DFT results

1. ZnMgTe2 (space group P3m1, no. 156), (0001) biaxial strain, ε = +1%: DFT-LDA volume 30 Å³/atom
2. Hf2SrBaO6 (space group P4/mmm, no. 123): DFT-LDA calculated smallest direct gap 3.749 eV
3. In2O (space group Pn-3m, no. 224): r2SCAN+D4 volume 21 Å³/atom
4. wurtzite AlSb (space group P63mc): DFT-LDA volume 28 Å³/atom; vs measured: AlSb (F-43m): volume 28.86 Å³/atom (diffraction)
5. MgSn5O6 (space group P4mm, no. 99): PET-MAD-S 1.6+D3(BJ) (machine-learned potential) volume 18 Å³/atom
6. NbSSe (space group P3m1, no. 156): DFT (PBE) calculated band gap 0.0 eV
7. Sn4NiCo (space group P4/mmm, no. 123): RPBE energy of formation 0.1 eV/atom
8. Ga2Mn3V3N2 (space group P-4m2, no. 115): MACE-MPA-0 (machine-learned potential) energy of formation -0.5 eV/atom
9. SiC (space group P63/mmc): r2SCAN meta-GGA (remark: doubtful) energy of formation 0.5 eV/atom; vs measured: SiC (phase not stated): formation enthalpy -65.3 kJ/mol (298 K, marked uncertain)
10. NbZrSi2 (space group Pmc21, no. 26): PBE+rVV10L (remark: doubtful: it includes the strain energy of another functional's geometry) energy of formation -0.8 eV/atom
11. B13P2 (space group R-3m, no. 166), under an applied pressure of 8 GPa: DFT (PBEsol) volume 8 Å³/atom
12. AlGaB2N4 (space group Cm, no. 8), (100) biaxial strain, ε = -1%: HSE06@PBE calculated band gap 5.5 eV
13. In3PAsSb (space group Cm, no. 8), (001) biaxial strain, ε = +1.5%: DFT (PBE) lattice constant a 14.90 Å, lattice constant b 4.490 Å, lattice constant c 6.183 Å, density 5.084 g/cm³, mean distance to the nearest neighbour 2.663 Å, shortest distance from As to its first shell of neighbours 2.686 Å
14. LuLaSi2O7 (space group C2, no. 5): DFT (PBEsol) volume 13 Å³/atom
15. Ni2Co3Si10 (space group C2/m, no. 12), +1.5% [010] uniaxial strain: DFT (PBE) density of states within about 0.4 eV of the Fermi level 0.227 states/eV per atom, energy relative to the unstrained cell 1.790 meV/atom, uniaxial stress, positive in tension 3.030 GPa
16. GaSc3N4 (space group P4/mmm, no. 123), fixed Sc3InN4 cell: r2SCAN meta-GGA elastic constant C33 248.2 GPa, elastic constant C44 159.4 GPa, Poisson's ratio (Hill average) 0.184, longitudinal speed of sound in a polycrystal 8.472 km/s, transverse speed of sound in a polycrystal 5.270 km/s, elastic Debye temperature 759.7 K
17. Pb2LiRbCl6 (space group P4/mmm, no. 123): RPBE volume 39 Å³/atom
18. NiCoHfSi2 (space group F222, no. 22), ordered I-4m2 structure: r2SCAN meta-GGA net moment 0.2 μB/atom
19. TiSiC2 (space group P3m1, no. 156): DFT (PBEsol) volume 12 Å³/atom
20. AgCoSi2 (space group Pmn21, no. 31), under an applied pressure of 6 GPa: PET-OMat-S (machine-learned potential) volume 14 Å³/atom
21. YSc2AlN4 (space group Cm), +2% biaxial strain in the (001) plane, other dimensions held: DFT (PBEsol) energy relative to the unstrained cell 12.93 meV/atom, mean in-plane stress, positive in tension 8.863 GPa
22. Hf3TiO8 (space group P-4m2): r2SCAN meta-GGA (remark: doubtful: it includes the strain energy of another functional's geometry) energy of formation -3.7 eV/atom
23. Al3P2As (space group C222, no. 21), (001) biaxial strain, ε = +1.6%: PET-OMat-S (machine-learned potential) volume 22 Å³/atom
24. TiPt4Si3 (space group Pm, no. 6), -2.4% equibiaxial strain in (010), other strain components zero: DFT (PBEsol) density of states within about 0.2 eV of the Fermi level 0.347 states/eV per atom, mean in-plane stress, positive in tension -9.404 GPa
25. GaIn3P4 (space group P-43m, no. 215), -2.4% [110] uniaxial strain: PET-OMat-S (machine-learned potential) (remark: without LO-TO splitting) top optical phonon 325 cm-1
26. Sn2CdSe3 (space group P-3m1): PET-OMAD-S (machine-learned potential) bulk modulus 56 GPa
27. GaNaSi2O6 (space group C2/c, no. 15), +2.25% strain along [100], no Poisson relaxation: DFT (PBE) calculated band gap 4.0 eV
28. monoclinic HfO2 (space group P21/c, no. 14), -1.5% equibiaxial strain in (100), other strain components zero: DFT (PBE) mean distance to the nearest neighbour 2.078 Å, shortest distance from Hf to its first shell of neighbours 2.048 Å, longest distance from Hf to its first shell of neighbours 2.236 Å
29. GeSi7 (space group R3), +1.6% biaxial strain in the (0001) plane: GFN1-xTB (tight binding) density of states within about 0.2 eV of the Fermi level 0.093 states/eV per atom, energy relative to the unstrained cell 3.948 meV/atom, mean in-plane stress, positive in tension 1.899 GPa
30. orthorhombic PbCsBr3: DFT (PBE) volume 40 Å³/atom; vs measured: volume 39.83 Å³/atom (diffraction)
31. Al2InAs3 (space group P3m1, no. 156), fixed InAl2Sb3 cell: DFT (PBEsol) calculated band gap 0.0 eV
32. PbSi2C2Sn (space group P3m1, no. 156): MACE-MPA-0 (machine-learned potential) volume 18 Å³/atom